DFT results

PBEsol gives In5N2Sb3 (Immm, No. 71) (remark: doubtful: the cells may differ in a second way, such as a distortion that only some of them made, so their differences needn't come from the stated change) a volume of 21.7 Å³ per atom.
PBEsol predicts that ZnSnF6 (R-3) has a bulk modulus of 23 GPa.
r2SCAN+SOC gives LaPd5Al4 (P4/mmm, No. 123) an energy of formation of -0.85 eV per atom.
r2SCAN predicts that BaNbP2 (R-3m, No. 166) has an elastic Debye temperature of 366.2 K.
PBEsol gives NdIrAs (I4_1md, No. 109) (using the NdIrP cell parameters) a density of states within about 0.2 eV of the Fermi level of 2.105 states/eV per atom, a spin polarisation near the Fermi level of 73.75 % and a largest spin moment on one atom of 2.950 μB.
HSE06 predicts that Sc2RePt3Si4 (P-4m2, No. 115) has a volume of 16.2 Å³ per atom.
HSE06 gives ScBi2SeS3Cl (Cm) (+0.75% biaxial strain in the (001) plane) a computed smallest direct gap of 2.837 eV, an energy relative to the unstrained cell of 0.695 meV/atom and a mean in-plane stress, positive in tension of 0.674 GPa.
MACE-MPA-0 (machine-learned potential) gives CaCu3O4 (Cmmm, No. 65) an energy of formation of -1.26 eV per atom.
r2SCAN+D3(BJ) gives C48H20Cl4 (P-1, No. 2) (at 4 GPa) a lowest optical phonon at the zone centre (negative if imaginary) of 51.39 cm⁻¹.
r2SCAN predicts that V4CoNi3Si4 (Pmm2, No. 25) has a volume of 13.4 Å³ per atom.
r2SCAN gives selenium trioxide (P-42_1c, No. 114) an onset of strong absorption (10 per μm) of 3.912 eV, a reflectance at 589 nm of 11.19 %, a refractive index at 589 nm of 2.005, an extinction coefficient at 589 nm of 0.000, a refractive index at 193 nm of 1.974 and an extinction coefficient at 193 nm of 0.366.
EAM (force field) predicts that TaW5 (C2/m) has a volume of 16.1 Å³ per atom.
r2SCAN gives magnesium tetraboride (Pnma, No. 62) (+3.6% biaxial strain parallel to (001)) a computed smallest direct gap of 0.423 eV.
vdW-DF-C09 gives BaHfTa2O8 (P-3m1) (remark: without LO-TO splitting) a top optical phonon of 982 cm⁻¹.
HISS gives Pd3Ni4 (Imm2, No. 44) (NM calculation) a density of states within about 0.4 eV of the Fermi level of 0.655 states/eV per atom.
HSE06 predicts that MgCdZn4O6 (P3) (-1.5% biaxial strain in the (0001) plane) has a strain normal to the (0001) plane of 1.507 %.
r2SCAN gives MnFeCd (Pnma, No. 62) a net moment of 2.23 μB per atom.
r2SCAN predicts that WFeIr2 (P4/mmm, No. 123) (using the NbFeIr2 cell parameters) has a net moment of 0.52 μB per atom.
PBEsol predicts that Ni5GeAs (P4/mmm, No. 123) has a computed band gap of 0.00 eV.
PBEsol predicts that Sr2Co4CuSb3 (P-4m2, No. 115) has a density of states within about 0.2 eV of the Fermi level of 0.963 states/eV per atom, a spin polarisation near the Fermi level of 19.57 % and a largest spin moment on one atom of 0.622 μB.
r2SCAN+rVV10 gives GeSc4Se7 (P-3m1, No. 164) (+1.5% [11-20] uniaxial strain) an energy relative to the unstrained cell of 1.471 meV/atom and a uniaxial stress, positive in tension of 1.356 GPa.
Measurements on unstrained CuC4N6 (Pnnm) find an ordered moment of 1.05 μB (powder, for Cu). LDA gives CuC4N6 (P4_2/mnm, No. 136) (using the MnC4N6 cell parameters) a largest spin moment on one atom of 0.585 μB.
HISS+SOC gives Sr2LiAgP2 (Pmm2, No. 25) a volume of 23.0 Å³ per atom.
MS2 predicts that TiRuPt2Si5 (P3m1, No. 156) has a density of states within about 0.2 eV of the Fermi level of 0.347 states/eV per atom.
In experiments on unstrained Cr3Ge (A15, Pm-3n), the band gap is 0 eV (a metal, no gap). mBEEF gives A15 Cr3Ge (+0.5% [111] uniaxial strain) a computed band gap of 0.00 eV.
LDA (VWN) gives Ti3In (I4/mmm, No. 139) a computed band gap of 0.00 eV.
r2SCAN predicts that Y2CuAgSe4 (Pm, No. 6) (+2.4% biaxial strain parallel to (001)) has a volume of 25.4 Å³ per atom.
WC gives Sc2AgMg (Cmcm) a density of states within about 0.2 eV of the Fermi level of 0.962 states/eV per atom.
Experimentally, TaS2 (phase not stated) has a formation enthalpy of -354 kJ/mol (298.15 K). MACE-MPA-0 (machine-learned potential) predicts that tantalum disulfide (P-6m2, No. 187) (remark: doubtful: it includes the strain energy of another functional's geometry) has an energy of formation of -1.05 eV per atom.
TM gives TiZnGa2 (P4/mmm, No. 123) an energy of formation of -0.48 eV per atom.
SevenNet-0 (machine-learned potential) gives Na6H2ClF3 (Cm) a shear modulus (Hill average) of 17.22 GPa, a Young's modulus (Hill average) of 41.98 GPa, a Poisson's ratio (Hill average) of 0.219, a longitudinal speed of sound in a polycrystal of 4.756 km/s, a transverse speed of sound in a polycrystal of 2.852 km/s and an elastic Debye temperature of 379.3 K.
r2SCAN gives BaTiV2O8 (P-3m1) a mean electron mass of 1.09 electron masses.